{"formula": "fluorite-type BaBr₂", "xc": "hybrid DFT (HSE06)", "theoretical lowest direct bandgap [eV]": 5.90}
{"formula": "NaLaO2", "sg": "I41/amd", "xc": "DFT (r2SCAN)", "heat of formation [eV per atom]": -2.91}
{"formula": "NiZrS2", "sg": "P3m1", "xc": "DFT (r2SCAN)", "heat of formation [eV per atom]": -1.38}
{"formula": "cubic barium zirconium titanium oxide (Ba₂ZrTiO₆)", "sg": "Fm-3m", "experiment": "Ba2ZrTiO6 (alloy, Pm-3m): band gap = 3.3 eV (diffuse reflectance)", "xc": "hybrid DFT (HSE06)", "theoretical band gap Eg [eV]": 3.89}
{"formula": "orthorhombic NbO₂F", "sg": "Pma2", "experiment": "NbO2F (Pm-3m): density = 4 g/cm³", "xc": "r2SCAN+D4", "calculated density [g/cm³]": 3.99}
{"formula": "cubic barium indium nitride (Ba₃InN)", "sg": "Pm-3m", "xc": "r2SCAN+rVV10", "heat of formation [eV per atom]": -0.55}
{"formula": "Ti2AlSi3", "sg": "Amm2", "xc": "DFT (r2SCAN)", "theoretical band gap Eg [eV]": 0.00}
{"formula": "GaAlI4", "sg": "I-4", "xc": "r2SCAN+rVV10", "cell volume per atom [Å³ per atom]": 41.1}
{"formula": "cubic yttrium palladium sulfide (YPd₃S₄)", "sg": "Pm-3n", "case": "(221) surface plane", "xc": "r2SCAN+rVV10", "surface formation energy [J m-2]": 1.03}
{"formula": "hexagonal calcium yttrium copper silicide (CaY₂Cu₃Si₃)", "sg": "P-6m2", "xc": "DFT (r2SCAN)", "cell volume per atom [Å³ per atom]": 19.1}
{"formula": "ringwoodite (Mg₂SiO₄)", "experiment": "Mg2SiO4 (forsterite, olivine, Pnma): band gap = 8.8 eV (approximate)", "xc": "DFT (r2SCAN)", "theoretical lowest direct bandgap [eV]": 5.96}
{"formula": "rhombohedral intermetallic Na₃Ag₃Bi₂", "sg": "R-3m", "xc": "hybrid DFT (HSE06)", "theoretical band gap Eg [eV]": 0.47}
{"formula": "HfO2: polar orthorhombic HfO2 with 3 O removed, in charge state +2, structure fbdd38", "xc": "DFT (r2SCAN)", "energy referenced to the starting point [eV]": -0.33}
{"formula": "hexagonal intermetallic CsPd₃Bi₂", "sg": "P6/mmm", "xc": "r2SCAN+rVV10", "cell volume per atom [Å³ per atom]": 26.0}
{"formula": "hexagonal yttrium cobalt iodide (Y₂Co₂I)", "sg": "P-6m2", "xc": "DFT (r2SCAN)", "calculated density [g/cm³]": 5.97, "atomization energy per atom [eV per atom]": 4.38, "N(EF) [per eV per atom]": 0.369}
{"formula": "Si with 4×10¹⁴ cm⁻³ Al at +0.15% strain", "xc": "VASP (PBEsol)", "binding energy Eb [meV]": 43.8, "r.m.s. radius [nm]": 2.59}
{"formula": "Cs2Al2Si3O10", "sg": "Fdd2", "case": "neutral Al vacancy", "xc": "DFT (r2SCAN)", "change in total cell magnetization due to one vacancy [Bohr magnetons]": 1}
{"formula": "rhombohedral Ba₁₁Te₉F₄", "sg": "R-3m", "xc": "r2SCAN+rVV10", "cell volume per atom [Å³ per atom]": 37.6}
{"formula": "monoclinic AlHF₂", "sg": "C2", "xc": "r2SCAN+rVV10", "calculated density [g/cm³]": 2.77, "E_compound − E_competing phases [meV per atom]": 32, "atomization energy per atom [eV per atom]": 4.56}
{"formula": "550 °C-annealed GaP with a GaAs content of 30% and beryllium doping of 10^18 cm⁻³ (growth conditions: 650 °C, anion share 0.57, 10^−1 bar hydrogen)", "xc": "HSE (33% exact exchange) defect energies in mass action", "log₁₀ of the valence-band hole concentration in cm⁻³": 17.92, "log₁₀ solid solubility (cm⁻³)": 18.62, "dopant chemical potential relative to saturation [eV]": -0.230}
{"formula": "cubic CeO₂", "experiment": "formation enthalpy = -1089 kJ/mol (298 K)", "xc": "DFT (r2SCAN)", "heat of formation [eV per atom]": -3.72}
{"formula": "hexagonal potassium zirconium oxide (K₂ZrO₃)", "sg": "P6₃/mcm", "case": "(11-22) surface plane, alternative slab cut", "xc": "DFT (r2SCAN)", "surface formation energy [J m-2]": 0.73}
{"formula": "AuIn2 (C1) at In richness 0.3", "xc": "PBE surface energies in the Wulff construction", "percentage of {100} facets [%]": 0.000}
{"formula": "tetragonal barium tin nitride (BaSnN₂)", "sg": "I-42d", "xc": "DFT (r2SCAN)", "total magnetic moment per atom [μB per atom]": 0.00}
{"formula": "TlMoO2(PO4)", "sg": "Fddd", "xc": "DFT (r2SCAN)", "calculated density [g/cm³]": 5.25, "E_compound − E_competing phases [meV per atom]": -15, "atomization energy per atom [eV per atom]": 5.20}
{"formula": "tetragonal rubidium sodium barium hydride (RbNa₂BaH₅)", "sg": "P4/mmm", "xc": "the learned potential PET-MAD, at its own relaxed structure and not DFT's", "MLIP-relaxed volume [Å³ per atom]": 17.54, "E_f (MLIP energies, MLIP-relaxed geometries) [eV per atom]": -0.358, "machine-learned force field energy above the hull of competing phases at MLFF-optimised geometries [meV per atom]": 45}
{"formula": "orthorhombic Al₂TeO₆", "sg": "Fddd", "xc": "r2SCAN+rVV10", "cell volume per atom [Å³ per atom]": 10.6}
{"formula": "monoclinic intermetallic Li₁₁Rh₇Pd₄Ga₂₂", "sg": "C2/m", "xc": "DFT (r2SCAN)", "calculated density [g/cm³]": 7.54, "atomization energy per atom [eV per atom]": 3.61, "N(EF) [per eV per atom]": 0.341}
{"formula": "orthorhombic thallium uranium oxide (Tl₂U₂O₇)", "sg": "Imma", "xc": "DFT (r2SCAN)", "heat of formation [eV per atom]": -2.67}
{"formula": "GaAs (thickness 0.6 um, dopant conc. 1E+15 cm-3)", "xc": "diode avalanche simulation with ionisation coefficients from HSE06-matched PBE bands and PBE phonons", "reverse breakdown voltage [V]": 19.9}
{"formula": "LiAlGeO4", "sg": "Imma", "case": "(110) surface", "xc": "DFT (r2SCAN)", "remark": "may be polar", "surface formation energy [J m-2]": 1.58}
{"formula": "olivine-type InLiSiO₄", "xc": "r2SCAN+rVV10", "electron effective mass [m_0]": 0.42}